According to DFT (PBEsol), MgCd2S2Se (I4mm, #107) has a volume of 20.0 Å³ per atom.
At the PET-OMAD-S (machine-learned potential) level, Cs2SiH6 (Fm-3m, #225) (-2% uniaxial strain along [001]) shows a volume of 16.1 Å³ per atom.
At the PET-OMat-S (machine-learned potential) level, Nb5Cr (Cmmm) shows a volume of 17.2 Å³ per atom.
At the hybrid DFT (HSE06) level, W5SiN6 (P3m1, #156) shows a volume of 11.1 Å³ per atom.
According to SevenNet-l3i5 (machine-learned potential), Zr5Au4Co (P4/mmm, #123) has a volume of 19.4 Å³ per atom.
At the DFT (r2SCAN) level, SrPbCr2O8 (I-4m2, #119) shows a volume of 15.5 Å³ per atom.
According to PET-OMAD-S (machine-learned potential), WO3 (Pm-3m) has a volume of 13.8 Å³ per atom. Experimentally, WO3 (P21/c) has a volume of 13.24 Å³/atom (diffraction).
According to SevenNet-0 (machine-learned potential), B20 manganese monosilicide (at 10 GPa) has a volume of 11.0 Å³ per atom. In experiments on MnSi (P213) at ambient pressure, the volume is 11.84 Å³/atom (diffraction).
At the r2SCAN+D3(BJ) level, C3Br5AuClN (P21/m, #11) (remark: doubtful: the cell's symmetry or starting geometry may have kept it from a lower structure) shows a volume of 24.9 Å³ per atom.
At the r2SCAN+D3(BJ) level, SnZrS2Se2 (C2/m) shows a volume of 24.8 Å³ per atom.
At the hybrid DFT (HSE06) level, Sr4CuAg3Zn2 (Cm, #8) (+2% biaxial strain in the (001) plane) shows a volume of 28.5 Å³ per atom.
According to SG4, TiTa2C (Cmmm, #65) has a volume of 14.9 Å³ per atom.
At the DFT (PBEsol) level, AgCd (Pm-3m) (+2.25% biaxial strain in the (001) plane) shows a volume of 18.1 Å³ per atom. When unstrained AgCd (Pm-3m) is measured, the volume is 18.46 Å³/atom (diffraction).
At the MACE-MPA-0 (machine-learned potential) level, CrNbN2 (Cm) shows a volume of 9.8 Å³ per atom.
According to DFT (PBEsol), La4PtSeS2 (Imma) (Imma order with 46% unlike pairs) has a volume of 25.8 Å³ per atom.
According to CHGNet 0.3.0+D3(BJ) (machine-learned potential), C7H7NO2S4 (P21/c, #14) has a volume of 11.9 Å³ per atom. As measured, it has a volume of 11.97 Å³/atom (100 K, diffraction).
At the CHGNet 0.3.0 (machine-learned potential) level, La3V2O7 (I4/mmm, #139) (remark: not the ground state) shows a volume of 13.5 Å³ per atom.
At the DFT (r2SCAN) level, ScSbGa2O6 (R3) shows a volume of 11.3 Å³ per atom.
According to PBEsol+D3(BJ), C2H3P (Cmc21) has a volume of 11.4 Å³ per atom.
According to DFT (r2SCAN), Gd2Rh3Al (R-3m, #166) (at 5 GPa) has a volume of 17.3 Å³ per atom.
According to HSE06+D3(BJ), C2N2O6S2 (C2/c) has a volume of 13.1 Å³ per atom.
At the rVV10 level, CH3SiNO (Pnma, #62) (at 4 GPa) shows a volume of 10.0 Å³ per atom.
At the MACE-MPA-0 (machine-learned potential) level, Ca2TiO4 (I4/mmm) shows a volume of 12.7 Å³ per atom.
At the DFT (PBEsol) level, Ge3Sn4 (P-3m1) shows a volume of 24.2 Å³ per atom.